Calculated properties

MGGAC predicts that TlIBr6 (P-1) (on the lattice of KIBr6) has a calculated smallest direct gap of 2.376 eV.
hybrid DFT (HSE06) predicts that rhombohedral rubidium lead trichloride (RbPbCl3) (R-3, No. 148) (-0.8% biaxial strain in the (11-20) plane) has a calculated smallest direct gap of 4.721 eV, an energy relative to the unstrained cell of 0.310 meV/atom and a mean in-plane stress, positive in tension of -0.140 GPa.
AM05 predicts that stillwellite-type strontium borophosphate has a calculated smallest direct gap of 5.617 eV.
MVS gives monoclinic ethenetetracarbonitrile (C6N4) (P21/c, No. 14) (+0.8% biaxial strain in the (010) plane) a calculated smallest direct gap of 2.409 eV.
DD-PBE0 gives triclinic C12H10Cl2HgN2O4 (P-1, No. 2) (at 2 GPa) a calculated smallest direct gap of 4.408 eV.
SCAN0 gives orthorhombic MgSnPbTe3 (Imm2, No. 44) (+3% biaxial strain in the (100) plane) a calculated smallest direct gap of 1.792 eV.
r2SCAN+SOC gives triclinic C24H56BiI9N4 (P-1, No. 2) (+1.5% uniaxial strain along [010]) a calculated smallest direct gap of 2.177 eV. As measured, unstrained C24H56BiI9N4 (P-1) has an optical gap of 1.58 eV (absorption onset).
DD-r2SCANH gives monoclinic calcium metavanadate (CaV2O6) (C2/m, No. 12) (-1.2% biaxial strain in the (001) plane) a calculated smallest direct gap of 5.478 eV.
DFT-LDA gives monoclinic C4H5F2NO2 (P21/c, No. 14) (at 3 GPa) a calculated smallest direct gap of 5.454 eV.
WC predicts that hexagonal SrBa2I6 (P-62m, No. 189) (+1.6% uniaxial strain along [11-20], other dimensions held) has a calculated smallest direct gap of 2.780 eV.
hybrid DFT (HSE06) predicts that spinel magnesium orthogermanate (at 2.5 GPa) has a calculated smallest direct gap of 5.393 eV and a hole mass (harmonic mean over directions) of 0.931 m_e. When Mg2GeO4 (spinel, Fd-3m) is measured, the optical gap is 5.1 eV (film, spectroscopic ellipsometry).
HISS gives C23H6F10O2S2 (P-1) (at 1 GPa) a calculated smallest direct gap of 1.997 eV.
r2SCAN50 gives monoclinic SnRb2SeTe (P21/m, No. 11) a calculated smallest direct gap of 3.357 eV and a median energy of the optical transitions of 6.273 eV.
WC gives rhombohedral AlGa2In4P7 (R3m, No. 160) (+0.5% uniaxial strain along [1-100]) a calculated smallest direct gap of 0.720 eV.
M11 predicts that In5AlAs4Sb2 (Pmm2) (+3.6% shear strain between [010] and [100]) has a calculated smallest direct gap of 4.340 eV.
HSE06+D3 predicts that triclinic C6H12N2PdS4 (P-1, No. 2) (-3% biaxial strain in the (100) plane) has a calculated smallest direct gap of 3.511 eV, an energy relative to the unstrained cell of 0.933 meV/atom and a mean in-plane stress, positive in tension of -0.351 GPa.